formula & space group & system & functional & result & measured \\
\hline
TaPd6Al & P4/mmm & +2% [001] uniaxial strain & r2SCAN & a-axis lattice constant 3.885 Å; lattice parameter c 7.953 Å; theoretical density 11.71 g/cm³; mean NN distance 2.747 Å; shortest bond length from Ta to its first coordination sphere 2.747 Å; distance from Ta to its farthest first-shell neighbor 2.766 Å & - \\
Co4LiGaGe2 & P4/mmm & - & r2SCAN & a-axis lattice constant 3.987 Å; lattice parameter c 5.605 Å; theoretical density 8.531 g/cm³; mean NN distance 2.431 Å & - \\
InScPt2Ga2 & P-3m1 & - & r2SCAN & a-axis lattice constant 4.390 Å; lattice parameter c 6.251 Å; theoretical density 10.97 g/cm³; mean NN distance 2.673 Å; shortest bond length from Pt to its first coordination sphere 2.539 Å; distance from Pt to its farthest first-shell neighbor 3.378 Å & - \\
BeAs2 & C2/c & (001) biaxial strain, ε = +0.8% & HSE06 & a-axis lattice constant 10.74 Å; lattice parameter b 10.74 Å; lattice parameter c 8.322 Å; theoretical density 4.647 g/cm³; mean NN distance 2.236 Å; shortest bond length from As to its first coordination sphere 2.209 Å & - \\
InMn2Rh3 & P4/mmm & -0.8% [001] uniaxial strain & PBEsol & a-axis lattice constant 3.060 Å; lattice parameter c 9.142 Å; theoretical density 10.35 g/cm³; mean NN distance 2.621 Å; shortest bond length from In to its first coordination sphere 2.748 Å; distance from In to its farthest first-shell neighbor 3.123 Å & - \\
SrCaFeGeO6 & I-4m2 & - & PBEsol & a-axis lattice constant 5.349 Å; lattice parameter c 7.559 Å; theoretical density 5.408 g/cm³; mean NN distance 2.044 Å & - \\
K4NiPdS4 & C2/m & -3.6% biaxial strain in the (001) plane & HSE06 & a-axis lattice constant 9.700 Å; lattice parameter b 6.884 Å; lattice parameter c 7.081 Å; theoretical density 3.311 g/cm³; mean NN distance 2.617 Å; shortest bond length from Pd to its first coordination sphere 2.365 Å & - \\
LiN3 & R-3m & - & PBEsol & a-axis lattice constant 3.244 Å; lattice parameter c 14.29 Å; theoretical density 1.873 g/cm³; mean NN distance 1.442 Å; shortest bond length from Li to its first coordination sphere 2.224 Å; distance from Li to its farthest first-shell neighbor 2.224 Å & LiN3 (C2/m): density = 1.83 g/cm³ (298 K) \\
Sr2Ti2O5 & P4/mmm & - & r2SCAN & a-axis lattice constant 3.920 Å; lattice parameter c 7.628 Å; theoretical density 4.972 g/cm³; mean NN distance 2.123 Å & - \\
PtTi4Al5 & P4/m & - & r2SCAN & a-axis lattice constant 7.205 Å; lattice parameter c 3.034 Å; theoretical density 5.498 g/cm³; mean NN distance 2.678 Å; shortest bond length from Pt to its first coordination sphere 2.583 Å; distance from Pt to its farthest first-shell neighbor 2.583 Å & - \\
CsTiSe2 & C2/c & - & HSE06 & a-axis lattice constant 7.943 Å; lattice parameter b 13.04 Å; lattice parameter c 6.086 Å; theoretical density 3.854 g/cm³; mean NN distance 2.798 Å; interaxial angle β in the conventional cell 112.2 ° & - \\
Nb5Ag & Cmmm & -0.8% uniaxial strain along [001] & r2SCAN & a-axis lattice constant 4.700 Å; lattice parameter b 13.56 Å; lattice parameter c 3.344 Å; theoretical density 8.920 g/cm³; mean NN distance 2.791 Å; shortest bond length from Ag to its first coordination sphere 2.884 Å & - \\
ordered Hf0.25Zr0.5Ti0.25N & C2 & - & PBEsol & a-axis lattice constant 6.321 Å; lattice parameter b 12.63 Å; lattice parameter c 5.472 Å; theoretical density 8.656 g/cm³; mean NN distance 2.199 Å; interaxial angle β in the conventional cell 125.2 ° & - \\
C4H4TlI3N2 & P-1 & +1.5% [010] uniaxial strain & r2SCAN+D3(BJ) & a-axis lattice constant 7.393 Å; lattice parameter b 9.648 Å; lattice parameter c 9.625 Å; theoretical density 3.776 g/cm³; mean NN distance 1.571 Å; shortest bond length from N to its first coordination sphere 1.330 Å & - \\
ordered Hf0.5Ti0.5GeO4 & Imm2 & (001) biaxial strain, ε = -0.75% & HSE06 & a-axis lattice constant 6.335 Å; lattice parameter b 6.436 Å; lattice parameter c 6.030 Å; theoretical density 6.748 g/cm³; mean NN distance 1.896 Å; shortest bond length from Ge to its first coordination sphere 1.857 Å & - \\
LaAgSbF & P4/nmm & - & r2SCAN & a-axis lattice constant 4.297 Å; lattice parameter c 9.275 Å; theoretical density 7.516 g/cm³; mean NN distance 2.741 Å; shortest bond length from Ag to its first coordination sphere 2.858 Å; distance from Ag to its farthest first-shell neighbor 3.038 Å & - \\
YCuSi & P4/nmm & under an applied pressure of 3 GPa & r2SCAN & a-axis lattice constant 4.047 Å; lattice parameter c 6.529 Å; theoretical density 5.608 g/cm³; mean NN distance 2.618 Å; shortest bond length from Si to its first coordination sphere 2.478 Å; distance from Si to its farthest first-shell neighbor 2.478 Å & - \\
C4H10Cl2N6O4Zn & P21/c & under an applied pressure of 4 GPa & r2SCAN & a-axis lattice constant 7.906 Å; lattice parameter b 7.109 Å; lattice parameter c 11.11 Å; theoretical density 2.329 g/cm³; mean NN distance 1.205 Å; shortest bond length from H to its first coordination sphere 1.011 Å & C4H10Cl2N6O4Zn (P21/c): a = 8.02, b = 7.26, c = 11.54 Å (X-ray diffraction, on the paper's own axes) \\
Au2SnSb & R-3m & - & r2SCAN & a-axis lattice constant 4.073 Å; lattice parameter c 19.30 Å; theoretical density 11.40 g/cm³; mean NN distance 2.847 Å & - \\
He & Im-3m & under an applied pressure of 2 GPa & HSE06+D3 & a-axis lattice constant 2.682 Å; theoretical density 0.689 g/cm³; mean NN distance 2.322 Å; ⟨d⟩ from the He site to its 8 NNs 2.322 Å & - \\
Cs2Mg2KTlTe4 & Cm & - & HSE06 & a-axis lattice constant 19.99 Å; lattice parameter b 4.782 Å; lattice parameter c 9.998 Å; theoretical density 4.113 g/cm³; mean NN distance 3.109 Å; interaxial angle β in the conventional cell 115.5 ° & - \\
GdLa3O & P4/mmm & - & PBEsol & a-axis lattice constant 5.089 Å; lattice parameter c 5.077 Å; theoretical density 7.452 g/cm³; mean NN distance 2.752 Å & - \\
PdNi5Te6Se2 & R3m & at 2 GPa & r2SCAN & a-axis lattice constant 7.369 Å; lattice parameter c 18.49 Å; theoretical density 7.581 g/cm³; mean NN distance 2.447 Å; shortest bond length from Pd to its first coordination sphere 2.425 Å; distance from Pd to its farthest first-shell neighbor 2.558 Å & - \\
Zr5Te4 & I4/m & -1.6% biaxial strain in the (001) plane & r2SCAN & a-axis lattice constant 10.69 Å; lattice parameter c 3.929 Å; theoretical density 7.154 g/cm³; mean NN distance 2.935 Å; shortest bond length from Te to its first coordination sphere 2.919 Å; distance from Te to its farthest first-shell neighbor 3.061 Å & unstrained Zr5Te4 (I4/m): a = 10.766, c = 3.842 Å (293 K, diffraction) \\
ordered Cd0.25Hg0.75S0.5Te0.5 & R3m & -2% [1-100] uniaxial strain & r2SCAN & a-axis lattice constant 4.368 Å; lattice parameter c 43.57 Å; theoretical density 7.044 g/cm³; mean NN distance 2.654 Å; shortest bond length from Hg to its first coordination sphere 2.544 Å; distance from Hg to its farthest first-shell neighbor 2.841 Å & - \\
RbKSc2As2O & I4mm & - & r2SCAN & a-axis lattice constant 4.382 Å; lattice parameter c 17.53 Å; theoretical density 3.753 g/cm³; mean NN distance 2.643 Å & - \\
Tl2Co2Ga2O9 & Pbam & - & PBE+U & a-axis lattice constant 7.471 Å; lattice parameter b 8.461 Å; lattice parameter c 5.880 Å & - \\
NiSiP2 & P-4m2 & (001) biaxial strain, ε = +1% & r2SCAN & a-axis lattice constant 3.506 Å; lattice parameter c 5.460 Å; theoretical density 3.679 g/cm³; mean NN distance 2.207 Å; shortest bond length from Ni to its first coordination sphere 2.193 Å; distance from Ni to its farthest first-shell neighbor 2.193 Å & - \\
IrNiGe2Si2 & R-3m & - & r2SCAN & a-axis lattice constant 4.001 Å; lattice parameter c 19.78 Å; theoretical density 8.218 g/cm³; mean NN distance 2.404 Å & - \\
Sr2VNbO6 & C2/m & spins ferromagnetic & PBEsol & a-axis lattice constant 9.595 Å; lattice parameter b 5.539 Å; lattice parameter c 5.540 Å; theoretical density 5.734 g/cm³; mean NN distance 2.098 Å; interaxial angle β in the conventional cell 125.3 ° & - \\
Pb2CGe & R3m & +0.75% [0001] uniaxial strain & r2SCAN & a-axis lattice constant 4.084 Å; lattice parameter c 21.01 Å; theoretical density 8.191 g/cm³; mean NN distance 2.430 Å; shortest bond length from Ge to its first coordination sphere 2.666 Å; distance from Ge to its farthest first-shell neighbor 2.788 Å & - \\
HfMo3N4 & C2/m & -3% [001] uniaxial strain & r2SCAN & a-axis lattice constant 12.41 Å; lattice parameter b 2.960 Å; lattice parameter c 4.856 Å; theoretical density 10.53 g/cm³; mean NN distance 2.166 Å; shortest bond length from Hf to its first coordination sphere 2.210 Å & - \\